Simulation summary

With MACE-MPA-0 (machine-learned potential), we obtain for thallium sodium silver oxide (TlNa2AgO2) (I4/mmm) a bulk modulus of 38 GPa. Calculations on Mg2Y3Al (P-3m1) with HSE12s yield a theoretical energy gap of 0.00 eV. With vdW-DF, we obtain for Ga2Sb4N3P3 (P3m1) a cell volume per atom of 23.4 Å³ per atom. With DFT-PBEsol, we obtain for KCaSbBr2Cl4 (C2) a ΘD (elastic) of 137.4 K. With DFT-PBEsol, we obtain for tantalum niobium silicide (TaNb2Si6) (P1) a cell volume per atom of 14.4 Å³ per atom. Calculations on lithium thulium sulfide (LiTmS2) (R-3m) with DFT-PBEsol yield a D(E) averaged from about 0.2 eV below to about 0.2 eV above EF of 2.178 states/eV per atom, an average electron speed at the Fermi level of 0.579 10⁵ m/s, a spin polarisation near the Fermi level of -92.97 % and a largest single-site spin moment (m_max) of 1.659 Bohr magnetons. With DFT-PBEsol, we obtain for germanium diselenide (I-42d) (with the lattice vectors of GeS2) a lowest zone-center optical phonon frequency (negative if imaginary) of 59.50 1/cm. With HLE17, we obtain for intermetallic Ti2RuNiBi2 (I-42d) (remark: doubtful: the gap is so narrow that the bands may be inverted) an electron effective mass of 0.87 m0. With v2-sregTM, we obtain for intermetallic Sc3Rh2Pt (P4/mmm) ((001) in-plane biaxial strain of -2%) (remark: doubtful: the k-mesh, or the interpolation on it, may be too coarse) a D(E) averaged from about 0.2 eV below to about 0.2 eV above EF of 0.407 states/eV per atom. With PET-OMat-S (machine-learned potential), we obtain for scandium iron nitride (Sc3FeN) (Pm-3m) an E_f of -0.66 eV/atom. In the lab, unstrained ZrS3 (ZrSe3 type, P21/m) shows a smallest direct gap of 2.57 eV (single crystal, E perpendicular to b, optical absorption). Calculations on ZrS3 (P21/m) (-0.75% uniaxial strain along [001]) with HSE06+D3 yield a theoretical direct band gap of 2.052 eV, a strain energy per atom of 0.171 meV per atom and an applied uniaxial stress (σ > 0 for tension) of -0.223 GPa. Calculations on gallium aluminum phosphide (GaAl6P7) (R3m) (with the lattice vectors of InAl6P7) with DFT-r2SCAN yield an average nearest-neighbor distance of 2.395 Å and an average distance from the Ga site to its 4 nearest neighbors of 2.396 Å. Calculations on cesium technetium fluoride (CsTcF6) (R-3m) ((0001) in-plane biaxial strain of -3%) with DFT-PBEsol yield a strain energy per atom of 3.193 meV per atom and a direction-averaged in-plane stress σip (positive for tension) of -0.812 GPa. Calculations on sodium phosphide (Pm-3m) with WC yield a theoretical energy gap of 0.32 eV. Calculations on Pd2AuMg (P42/mmc) (+1.5% uniaxial strain along [110]) with DFT-r2SCAN yield a D(E) averaged from about 0.4 eV below to about 0.4 eV above EF of 0.278 states/eV per atom, a strain energy per atom of 1.365 meV per atom and an applied uniaxial stress (σ > 0 for tension) of 2.018 GPa. With DFT-r2SCAN, we obtain for Cu4P2O9 (Pnma) a net spin moment of 0.27 μ_B/atom. With SevenNet-0 (machine-learned potential), we obtain for intermetallic MgTaAu6 (P4/mmm) an E_f of -0.22 eV/atom. With MACE-MPA-0 (machine-learned potential), we obtain for intermetallic Fe6Co5Ni (Immm) a lowest zone-center optical phonon frequency (negative if imaginary) of 113.6 1/cm. With DFT-PBEsol, we obtain for potassium manganese sulfide (K2MnS2) (Ibam) a net spin moment of 1.00 μ_B/atom. When Zr (Im-3m) is measured, the volume is 23.72 Å³/atom (diffraction). Calculations on bcc zirconium with PBEsol+SOC yield a cell volume per atom of 21.8 Å³ per atom. Calculations on intermetallic FeMn2Ni (P2/m) with DFT (LDA) (remark: doubtful) yield a D(E) averaged from about 0.2 eV below to about 0.2 eV above EF of 1.288 states/eV per atom, an average electron speed at the Fermi level of 2.447 10⁵ m/s, a spin polarisation near the Fermi level of 5.84 % and a largest single-site spin moment (m_max) of 1.165 Bohr magnetons. Calculations on intermetallic RhNi7 (Fm-3m) with DFT-PBEsol yield a theoretical energy gap of 0.00 eV. Calculations on H5NCl2 (Imm2) (+3.6% shear strain between [010] and [001]) with rev-vdW-DF2 yield a strain energy per atom of 0.155 meV per atom and a σ_shear of 0.091 GPa. Calculations on cesium potassium uranium bromide (CsKUBr6) (F-43m) ((111) in-plane biaxial strain of +1.5%) with DFT-PBEsol (remark: doubtful) yield a D(E) averaged from about 0.2 eV below to about 0.2 eV above EF of 1.111 states/eV per atom and a spin polarisation near the Fermi level of 100 %.